With RS-DDH, we obtain for Mg3Cd3Se2Te4 in P3m1 (-0.5% biaxial strain in the (0001) plane) a calculated direct gap Eg,dir of 1.942 eV.

Calculations on Ru2W2CN in I-4m2, No. 119 with SevenNet-l3i5 (machine-learned potential) yield a formation energy per atom of 0.3 eV/atom.

Calculations on ZrTi2VGe2 in P4mm, No. 99 with HSE06 hybrid DFT yield an electronic density of states near the Fermi level (within about 0.2 eV) of 0.666 states/eV per atom.

Calculations on Ru4PdSi5 in P4/mmm, No. 123 with r²SCAN+SOC yield an electronic density of states near the Fermi level (within about 0.2 eV) of 0.182 states/eV per atom.

Calculations on Ta2CN in Cmc21 with HSE06 hybrid DFT yield an electronic density of states near the Fermi level (within about 0.2 eV) of 0.419 states/eV per atom.

With HSE06 hybrid DFT, we obtain for Cu2Te2Se in R-3m, No. 166 (remark: without LO-TO splitting) a highest Γ-point phonon frequency of 173 cm^-1.

With DFT (PBEsol), we obtain for LaGaAl in P6_3/mmc, No. 194 an intrinsic resistivity at 300 K of 41 micro-ohm cm.

With rVV10, we obtain for ScGeSbSe4 in R3m, No. 160 a formation energy per atom of -0.7 eV/atom.

Calculations on Nb2Fe3Sn2 in R3m, No. 160 with mBEEF yield a conduction-band effective mass of 0.37 mₑ.

Calculations on CuBC4N4 in P-43m, No. 215 ((111)-plane biaxial strain: +1.2%) with DFT (PBEsol) yield a static relative permittivity of 3.

Calculations on ScZrCdZn in P4mm, No. 99 with MACE-MPA-0 (machine-learned potential) yield an elastic constant C44 of 65.73 GPa, a Poisson's ratio (Hill) of 0.315, a polycrystalline longitudinal elastic wave velocity vl of 4.208 km/s, a vt (polycrystal) of 2.189 km/s and a Debye temperature ΘD from the average sound velocity of 267.5 K.

Calculations on Hf2Zr2O in P-3m1, No. 164 with HSE06 hybrid DFT yield a formation energy per atom of -1.0 eV/atom.

Calculations on Al2GeS in I-42d, No. 122 ((110)-plane biaxial strain: -1%) with PBE0+SOC yield a calculated direct gap Eg,dir of 2.698 eV, a strain energy Es of 2.047 meV/atom and a mean in-plane stress (negative in compression) of -1.508 GPa.

Calculations on TiIrMgAl in F-43m with DFT (PBEsol) yield a mean atomic volume of 15 Å^3/atom.

With DFT (PBEsol), we obtain for Y2VBiO8 in I-4m2, No. 119 a Hill shear modulus of 41.34 GPa, a modulus of elasticity (Hill average) of 111.8 GPa, an elastic constant C11 of 203.0 GPa, an elastic constant C12 of 62.62 GPa and an elastic constant C13 of 86.60 GPa.

With DFT (PBEsol), we obtain for ScGaAl2N4 in P-42m (+1.5% biaxial strain in the (001) plane, other dimensions held) a strain energy Es of 5.905 meV/atom and a mean in-plane stress (negative in compression) of 5.461 GPa.

With PET-MAD-S 1.6 (machine-learned potential), we obtain for AlInGaBSb2As2 in Pm a formation energy per atom of -0.1 eV/atom.

With r2SCAN meta-GGA, we obtain for BaPtInSn2 in Imm2, No. 44 ((001)-plane biaxial strain: -1.6%) a lowest optical phonon frequency at Γ (imaginary shown as negative) of 50.97 cm^-1.

Calculations on Li2CaSi in F-43m, No. 216 with SCAN yield a direction-averaged hole mass mh (harmonic mean) of 0.607 mₑ.

With r2SCAN meta-GGA, we obtain for KBiSe2 in R3m, No. 160 (P = 4.5 GPa) a mean atomic volume of 28 Å^3/atom. Experiment gives KBiSe2 (R-3m) at ambient pressure a volume of 30.22 Å³/atom (298 K, diffraction).

Calculations on MgBeSn2P2As2 in P1 with r2SCAN meta-GGA yield a direction-averaged hole mass mh (harmonic mean) of 0.249 mₑ, a highest phonon frequency at q = 0 for the cell used in the calculation of 519.7 cm^-1 and a mixing energy relative to BeSnPAs and MgSnPAs in the Cc structure of 25.04 meV/atom.

With r²SCAN+rVV10, we obtain for Al4Si4TeS3 in Pm, No. 6 a mean atomic volume of 23 Å^3/atom.

With PET-OMat-S (machine-learned potential), we obtain for LaSH in P-6m2, No. 187 a formation energy per atom of -1.6 eV/atom.

Calculations on CdSe in R3m, No. 160 with SevenNet-l3i5 (machine-learned potential) yield a mean atomic volume of 30 Å^3/atom. Measurements on CdSe (P63mc) find a volume of 28.05 Å³/atom (diffraction).

With SOGGA, we obtain for SnHfSi2O8 in P2/m, No. 10 a conduction-band effective mass of 0.50 mₑ.

Calculations on tetragonal Fe2B in I4/mcm with r2SCAN meta-GGA yield a magnetic moment per atom of 1.5 μB/atom. In the lab, Fe2B (I4/mcm) shows a saturation moment per atom of 1.28 μB (Al2Cu type, bulk magnetic measurements).

With DFT-LDA, we obtain for Mg2TaN3 in Cmc2_1, No. 36 a formation energy per atom of -1.3 eV/atom.

With r2SCAN meta-GGA, we obtain for Ca2V2O7 in C2/m a static relative permittivity of 9.

With OFR2, we obtain for Mg5SSe4 in Immm a direction-averaged hole mass mh (harmonic mean) of 0.604 mₑ.

With DFT (PBEsol), we obtain for CuInSn in R-3m, No. 166 (remark: without LO-TO splitting) a highest Γ-point phonon frequency of 160 cm^-1.

With MS-PBEl, we obtain for Co2AlSi2 in P-3m1, No. 164 ((0001)-plane biaxial strain: +3%) an electronic density of states near the Fermi level (within about 0.2 eV) of 0.339 states/eV per atom, a strain energy Es of 22.98 meV/atom and a mean in-plane stress (negative in compression) of 9.671 GPa.

With optB88-vdW, we obtain for Cs2GeS3 in C2/m, No. 12 a conduction-band effective mass of 1.34 mₑ.